{"compound": "CsCl-type LiAu", "space_group": "Pm-3m", "system": "+4.5% shear strain between [001] and [110]", "method": "PBEsol", "mean distance to the nearest neighbour [Å]": 2.617, "shortest distance from Li to its first shell of neighbours [Å]": 2.617, "longest distance from Li to its first shell of neighbours [Å]": 2.730}
{"compound": "sodium lithium chloride (NaLiCl2)", "space_group": "P4/mmm, no. 123", "system": "-4.5% biaxial strain in the (001) plane", "method": "PBE", "volume [Å³/atom]": 19.1}
{"compound": "MgGeP2", "space_group": "I-42d, no. 122", "system": "on the lattice of MgSiP2", "method": "PBE", "remark": "doubtful", "static dielectric constant": 11.5}
{"compound": "antifluorite Mg2Sn", "system": "at 1.5 GPa", "method": "r2SCAN", "melting point [K]": 1109, "measured": "Mg2Sn (cubic, Fm-3m) at ambient pressure: melting point = 778 °C, or 1051 K"}
{"compound": "lithium barium arsenide (LiBaAs)", "space_group": "P-6m2, no. 187", "system": "-2.4% biaxial strain in the (0001) plane", "method": "SevenNet-l3i5 (machine-learned potential)", "remark": "without LO-TO splitting", "highest zone-center phonon [cm-1]": 357}
{"compound": "HfSnGeSi3N8", "space_group": "Pm, no. 6", "system": "at 4.5 GPa", "method": "PBE", "lattice constant a [Å]": 7.883, "lattice constant b [Å]": 3.089, "lattice constant c [Å]": 7.945, "density [g/cm³]": 5.391, "mean distance to the nearest neighbour [Å]": 1.797, "shortest distance from N to its first shell of neighbours [Å]": 1.691}
{"compound": "6H-ZnS", "space_group": "P6_3mc, no. 186", "system": "-4.5% biaxial strain in the (0001) plane, other dimensions held", "method": "PBE", "mean distance to the nearest neighbour [Å]": 2.284, "shortest distance from Zn to its first shell of neighbours [Å]": 2.283, "longest distance from Zn to its first shell of neighbours [Å]": 2.298}
{"compound": "tantalum zirconium niobium silicide (TaZr2NbSi4)", "space_group": "Pmmm, no. 47", "method": "PBE", "lattice constant a [Å]": 3.739, "lattice constant b [Å]": 4.741, "lattice constant c [Å]": 7.638, "density [g/cm³]": 6.973, "mean distance to the nearest neighbour [Å]": 2.647}
{"compound": "lead zinc selenide (PbZnSe2)", "space_group": "R3m, no. 160", "system": "at 1.5 GPa", "method": "PBEsol", "change in volume [%]": -3.674}
{"compound": "cesium sodium iodide (Cs2NaI3)", "space_group": "P-3m1, no. 164", "method": "LAK", "formation energy [eV/atom]": -1.76}
{"compound": "molybdenum zirconium nitride (Mo2ZrN3)", "space_group": "P-3m1, no. 164", "method": "PET-MAD-S 1.6 (machine-learned potential)", "formation energy [eV/atom]": -0.80}
{"compound": "Ta2Cu intermetallic", "space_group": "P4/mmm, no. 123", "method": "PBE", "remark": "without LO-TO splitting", "highest zone-center phonon [cm-1]": 231}
{"compound": "SbI3", "space_group": "P6_3, no. 173", "method": "revTPSS", "volume [Å³/atom]": 46.3, "measured": "SbI3 (R-3): volume = 42.20 Å³/atom (diffraction)"}
{"compound": "tantalum tungsten nitride (Ta4WN5)", "space_group": "P-6m2, no. 187", "method": "r2SCAN", "formation energy [eV/atom]": -1.10}
{"compound": "PbGe4S5", "space_group": "I4/mmm", "system": "on the lattice of PbSn4S5", "method": "PBEsol", "mean distance to the nearest neighbour [Å]": 2.505, "mean distance from the Ge site to its 6 nearest neighbours [Å]": 2.872}
{"compound": "Cs2CdSeSO6", "space_group": "R3m, no. 160", "system": "at 1.5 GPa", "method": "r2SCAN", "theoretical band gap [eV]": 3.98}
{"compound": "scandium indium gallium oxide (Sc2InGaO6)", "space_group": "R3, no. 146", "system": "R3 order with 54% unlike pairs", "method": "PBE", "lattice constant a [Å]": 5.330, "lattice constant c [Å]": 14.38, "density [g/cm³]": 5.216, "mean distance to the nearest neighbour [Å]": 2.038}
{"compound": "tin germanide (SnGe)", "space_group": "P6_3mc, no. 186", "method": "PW91", "volume [Å³/atom]": 29.8}
{"compound": "Ce", "space_group": "Cmcm, no. 63", "method": "LDA", "density of states within about 0.4 eV of the Fermi level [states/eV per atom]": 2.901, "energy relative to the fcc structure [meV/atom]": 9.38}
{"compound": "Lu2CoIn3 intermetallic", "space_group": "P6_3/mmc, no. 194", "system": "-1.2% uniaxial strain along [0001]", "method": "MACE-MPA-0 (machine-learned potential)", "energy relative to the unstrained cell [meV/atom]": 1.263, "uniaxial stress, positive in tension [GPa]": -1.563}
{"compound": "Hf4Al2CN", "space_group": "P-3m1, no. 164", "method": "WC", "volume [Å³/atom]": 15.9}
{"compound": "tetragonal Mo2B", "method": "WC", "theoretical band gap [eV]": 0.00, "measured": "band gap = 0 eV (a metal, no gap)"}
{"compound": "TaWSi2C4", "space_group": "P3m1", "method": "PBE", "density of states within about 0.2 eV of the Fermi level [states/eV per atom]": 0.407}
{"compound": "CuO", "space_group": "P42/mmc", "system": "+1.5% biaxial strain in the (100) plane", "method": "PBEsol", "lattice constant c [Å]": 5.202, "density [g/cm³]": 6.023, "mean distance to the nearest neighbour [Å]": 1.944, "shortest distance from O to its first shell of neighbours [Å]": 1.939, "longest distance from O to its first shell of neighbours [Å]": 1.960, "strain normal to the (100) plane [%]": -1.579, "measured": "unstrained CuO (monoclinic, C2/c): density = 6.45 g/cm³ (293 K)"}